Q: What does GGA-PBEsol give for monoclinic CuAgB2S2Se2 in C2 (biaxially strained by -1.6% in the (010) plane)?
A: The energy difference ΔE with respect to the unstrained lattice is 3.251 meV atom⁻¹ and the direction-averaged in-plane stress σ_ip (positive for tension) is -2.074 GPa.

Task: estimate the r²SCAN result for tetragonal LaScPt2Zn in I-4m2 (biaxially strained by +1.5% in the (001) plane) (remark: without LO-TO splitting).
Answer: highest phonon wavenumber at q = 0 (without LO–TO splitting) 243 1/cm

Q: What does r²SCAN give for trigonal CsRbLiRhBr6 in P3m1 (biaxially strained by +3% in the (11-20) plane)?
A: The static relative permittivity is 7.8.

Task: estimate the AM05 result for cubic LiPdGa2 in Fm-3m.
Answer: cell volume per atom 14.0 Å^3/atom
Experiment gives it a volume of 13.87 Å³/atom (diffraction).

Q: What does GGA-PBEsol give for trigonal silicon disulfide (SiS2) in P3_221?
A: The cell volume per atom is 21.0 Å^3/atom.
Experiment gives SiS2 (I-42d) a volume of 21.34 Å³/atom (diffraction).

Q: What does r²SCAN give for tetragonal K2HgSnSe4 in I-42m (under an applied pressure of 4 GPa)?
A: The cell volume per atom is 25.6 Å^3/atom.
Measurements on K2HgSnSe4 (I-42m) at ambient pressure find a volume of 28.27 Å³/atom (diffraction).

Q: What does r²SCAN give for tetragonal Cu2MnSbS4 in I-42m?
A: The enthalpy of formation is -0.47 eV per atom.

Q: What does HSE06 give for Mo3N in P-6m2?
A: The computed energy gap is 0.00 eV.